DFT results

Cd3Zn2S3Te2 (P1)
functional: PET-OMAD-S (machine-learned potential)
volume: 25.6 A^3/atom

popovite (Cu<sub>5</sub>As<sub>2</sub>O<sub>10</sub>)
functional: DFT (PBEsol)
volume: 11.5 A^3/atom

TaNb<sub>3</sub> (Fm-3m, no. 225)
functional: PET-MAD-S 1.6 (machine-learned potential)
volume: 18.2 A^3/atom

ScAlBr<sub>5</sub>Cl (P1, no. 1)
functional: PET-OMat-S (machine-learned potential)
volume: 27.4 A^3/atom

SnBiSbTe<sub>4</sub> (C2/m, no. 12)
functional: rev-vdW-DF2
volume: 33.4 A^3/atom

L12 Ni<sub>3</sub>Fe (Pm-3m, no. 221)
functional: DFT (PBEsol)
volume: 10.6 A^3/atom
measured: volume 11.14 Å³/atom (diffraction)

MnP-type palladium monosilicide
functional: PET-OMAD-S (machine-learned potential)
volume: 14.5 A^3/atom
measured: volume 14.65 Å³/atom (diffraction)

Li<sub>6</sub>CdCl<sub>8</sub> (Fm-3m, no. 225)
functional: DFT (PBE)
volume: 19.0 A^3/atom

Ru<sub>2</sub>CoSn (Fm-3m, no. 225)
functional: PET-OMat-S (machine-learned potential)
volume: 14.8 A^3/atom

Ba<sub>2</sub>ZrTiO<sub>6</sub> (P4mm, no. 99)
functional: MACE-MPA-0 (machine-learned potential)
volume: 14.5 A^3/atom

Pb4SnS5 (Immm)
functional: DFT (LDA)
volume: 24.7 A^3/atom

defect chalcopyrite cadmium gallium selenide
functional: revPBE
volume: 28.4 A^3/atom
measured: volume 25.28 Å³/atom (diffraction)

Al2O3 (Pnnm)
functional: DFT (PBE)
volume: 13.8 A^3/atom
measured: Al2O3 (R-3c): volume 8.47 Å³/atom (diffraction)

SnCrO4 (Cmmm)
functional: DFT (PBEsol)
volume: 10.8 A^3/atom

cubic cobalt monogermanide
functional: DFT (PBE)
volume: 12.5 A^3/atom

InGaTe<sub>2</sub> (P6<sub>3</sub>mc, no. 186)
functional: PBE+D3(BJ)
volume: 32.4 A^3/atom